Calculated properties

At the HSE03 level, ordered In0.6Ga0.4As in I-4m2, #119 shows a computed Eg^dir of 0.202 eV. At the PBEsol level, orthorhombic CaCl2 in Pnnm, #58 shows a computed Eg^dir of 5.398 eV. Experiment gives it a band gap of 10.5 eV (single crystal, XPS and quantum yield). At the PBEsol level, ScLuO3 in P3m1 (-2% uniaxial strain along [1-100]) shows a computed Eg^dir of 4.144 eV. At the PBE0 level, brookite TiO2 shows a computed Eg^dir of 4.625 eV. Experiment gives it a band gap of 3.3 eV (brookite). According to PBE, SnGe2Te3 in P3m1, #156 has a computed Eg^dir of 0.632 eV. At the HSE06@PBE level, a 2D slab of CdSnSe2 shows a computed Eg^dir of 2.377 eV. At the HSE06 level, ordered Ge0.5Si2.5N4 in I-4, #82 shows a computed Eg^dir of 5.614 eV. At the HSE06@PBE level, YAP (AlYO3) shows a computed Eg^dir of 7.702 eV. At the HSE06@PBE level, GaAlN2 in P3m1 (+2.4% biaxial strain in the (0001) plane) shows a computed Eg^dir of 3.812 eV. At the LDA level, ordered Si0.5Ge0.25Sn0.25 in P-4m2, #115 (-1% uniaxial strain along [001]) shows a computed Eg^dir of 0.154 eV. At the PBEsol level, NbTiBaNaO6 in F-43m, #216 shows a computed Eg^dir of 1.654 eV. At the PBEsol level, ordered In0.6Ga0.4P0.6As0.4 in R3m, #160 (at 2 GPa) shows a computed Eg^dir of 0.183 eV. According to HSE06, Al3YB2N6 in P3m1, #156 (on the lattice of InAl3B2N6) has a computed Eg^dir of 3.772 eV. According to HSEsol, Sc3AlN4 in P4/mmm has a computed Eg^dir of 1.021 eV. According to LDA, Cd2PI in P3m1 (remark: doubtful: the gap is so narrow that the bands may be crossed or inverted) has a computed Eg^dir of 0.027 eV. At the HSEsol level, TiSiO4 in C2, #5 (+3% uniaxial strain along [001]) shows a computed Eg^dir of 5.273 eV. According to HSE06, Ti2LaKO6 in Pmm2, #25 has a computed Eg^dir of 3.981 eV. At the rev-vdW-DF2 level, As2SiWO8 in Pm, #6 shows a computed Eg^dir of 2.155 eV. At the HSE03 level, hexagonal MgCsCl3 (+1.5% uniaxial strain along [0001]) shows a computed Eg^dir of 6.155 eV. Experiment gives unstrained MgCsCl3 (P63/mmc) a band gap of 8.5 eV. At the HSEsol level, ordered In0.25Ga0.5Al0.25As in R3m, #160 shows a computed Eg^dir of 0.738 eV. According to PBE0, Al4PSb3 in Pmm2 (+2% biaxial strain in the (001) plane, other dimensions held) has a computed Eg^dir of 2.000 eV. According to HSE06@PBE, Pb3HfZr2O9 in P3m1 has a computed Eg^dir of 4.111 eV. At the PBEsol level, a 2D slab of Sb2SeTe2 (-1% uniaxial strain along a shortest lattice vector) shows a computed Eg^dir of 0.838 eV. At the GW (G0W0@PBE) level, Au3RbSe2 in P-3m1, #164 (+1.5% uniaxial strain along [0001]) shows a computed Eg^dir of 2.608 eV. According to GW (G0W0@LDA), ordered In0.5Al0.5Sb in P-4m2, #115 (+1.6% uniaxial strain along [001]) has a computed Eg^dir of 0.976 eV. At the HSE06@PBE level, PbMgS2 in R3m (at 4 GPa) shows a computed Eg^dir of 2.204 eV. At the GW (G0W0@PBE) level, AlGaInP3 in P3m1, #156 (+2% biaxial strain in the (0001) plane) shows a computed Eg^dir of 1.740 eV. At the WC level, HfCaO2F2 in R3m, #160 shows a computed Eg^dir of 4.544 eV. At the PBEsol level, a 2D slab of GeBi2Te4 (+2% uniaxial strain along a shortest lattice vector) shows a computed Eg^dir of 0.450 eV. At the r²SCAN+D3(BJ) level, NbCl5 in P21/c, #14 shows a computed Eg^dir of 2.442 eV. When NbCl5 (C2/m) is measured, the band gap is 2.7 eV. According to BLYP, perovskite ScYO3 has a computed Eg^dir of 4.462 eV. At the MS2 level, InGa4AlN6 in Cm shows a computed Eg^dir of 1.667 eV.